Calculated properties

Within RPBE, InAu2N in P4/mmm (remark: doubtful) is found to have an elastic constant C44 of 2.69 GPa and a Hill-averaged Poisson ratio of 0.418.
Within DFT (PBEsol), ordered InGa0.5Al0.5Se3 in P-6m2 (remark: doubtful) is found to have an elastic constant C44 of 29.31 GPa, a Hill-averaged Poisson ratio of 0.364, a longitudinal wave velocity of the polycrystalline aggregate of 4.072 km s⁻¹, a polycrystalline transverse sound velocity of 1.883 km s⁻¹ and a Debye characteristic temperature from elastic data of 217.9 K.
CuFe in P-6m2 was studied in SevenNet-0 (machine-learned potential), where its elastic constant C44 equals 36.68 GPa, its Hill-averaged Poisson ratio equals 0.340, its longitudinal wave velocity of the polycrystalline aggregate equals 4.753 km s⁻¹, its polycrystalline transverse sound velocity equals 2.341 km s⁻¹ and its Debye characteristic temperature from elastic data equals 340.5 K.
cubic perovskite yttrium orthoaluminate was studied in optB88-vdW, where its elastic constant C44 equals 155.1 GPa.
Within PET-OMat-S (machine-learned potential), InGa2PBi2 in P3m1 is found to have an elastic constant C44 of 15.81 GPa.
Within MACE-MPA-0 (machine-learned potential), MnFePtNi in P3m1 is found to have an elastic constant C44 of 50.57 GPa, a Hill-averaged Poisson ratio of 0.306, a longitudinal wave velocity of the polycrystalline aggregate of 4.387 km s⁻¹, a polycrystalline transverse sound velocity of 2.318 km s⁻¹ and a Debye characteristic temperature from elastic data of 331.3 K.
In the lab, Pt (Fm-3m) shows a C44 of 77 GPa (extrapolated to 0 K), a Poisson's ratio of 0.39 (298 K), a longitudinal speed of sound of 3.96 km/s (polycrystal, 293 K), a transverse speed of sound of 1690 m/s (fcc) and a Debye temperature of 240 K (fcc). platinum (Pt) was studied in DFT (PBE), where its elastic constant C44 equals 71.70 GPa, its Hill-averaged Poisson ratio equals 0.401, its longitudinal wave velocity of the polycrystalline aggregate equals 3.876 km s⁻¹, its polycrystalline transverse sound velocity equals 1.575 km s⁻¹ and its Debye characteristic temperature from elastic data equals 212.3 K.
Within DFT (PBE), InGaPSb in R3m is found to have an elastic constant C44 of 25.56 GPa.
Within SevenNet-0 (machine-learned potential), Cs4GaVCl12 in R-3m is found to have an elastic constant C44 of 2.33 GPa.
ZrVN2 in P4/mmm (lattice fixed to that of ZrTiN2) was studied in MACE-MPA-0 (machine-learned potential), where its elastic constant C44 equals 81.58 GPa, its Hill-averaged Poisson ratio equals 0.288, its longitudinal wave velocity of the polycrystalline aggregate equals 7.039 km s⁻¹, its polycrystalline transverse sound velocity equals 3.840 km s⁻¹ and its Debye characteristic temperature from elastic data equals 571.1 K.
Ge3N4 in P31c was studied in PET-OMAD-S (machine-learned potential), where its elastic constant C44 equals 80.42 GPa.
Measurements on ZrC (Fm-3m) find a C44 of 159.3 GPa (single crystal, 298 K, carbon-deficient, ZrC0.89 to ZrC0.94), a Poisson's ratio of 0.2, a longitudinal speed of sound of 8.24 km/s (298 K) and a Debye temperature of 649 K (NaCl type, calorimetric). rock salt zirconium carbide was studied in DFT (PBE), where its elastic constant C44 equals 152.5 GPa, its Hill-averaged Poisson ratio equals 0.207, its longitudinal wave velocity of the polycrystalline aggregate equals 8.190 km s⁻¹, its polycrystalline transverse sound velocity equals 4.978 km s⁻¹ and its Debye characteristic temperature from elastic data equals 694.8 K.
Within MACE-MPA-0 (machine-learned potential), Li2BiAsO6 in R3 is found to have an elastic constant C44 of 7.89 GPa and a Hill-averaged Poisson ratio of 0.335.
PtIn2 in Fm-3m was studied in DFT (PBE), where its elastic constant C44 equals 28.83 GPa, its Hill-averaged Poisson ratio equals 0.361, its longitudinal wave velocity of the polycrystalline aggregate equals 3.499 km s⁻¹, its polycrystalline transverse sound velocity equals 1.631 km s⁻¹ and its Debye characteristic temperature from elastic data equals 193.2 K.
Within DFT (PBE), L12 TiZn3 in Pm-3m is found to have an elastic constant C44 of 88.07 GPa, a Hill-averaged Poisson ratio of 0.284, a longitudinal wave velocity of the polycrystalline aggregate of 5.149 km s⁻¹, a polycrystalline transverse sound velocity of 2.828 km s⁻¹ and a Debye characteristic temperature from elastic data of 380.9 K.
Within MACE-MPA-0+D3(BJ) (machine-learned potential), lithium scandate (LiScO2) in P41212 is found to have an elastic constant C44 of 27.04 GPa and a Hill-averaged Poisson ratio of 0.354.